Crystal	Symmetry	System	Method	Result	experimental value
AlAs	Pbam	-	r2SCAN meta-GGA	electronic contribution to the dielectric constant from r2SCAN 8.08	AlAs (zincblende, F-43m): electronic permittivity = 8.16
HfO2	Pbcn	compare: structure	RPBE	RPBE equilibrium volume 12.85 A^3/atom; E$_{form}$ (GGA-RPBE) -3.271 eV per atom	HfO2 (P21/c): volume = 11.53 Å³/atom (diffraction); HfO2 (phase not stated): formation enthalpy = -1113 kJ/mol, or -3.845 eV/atom (298 K)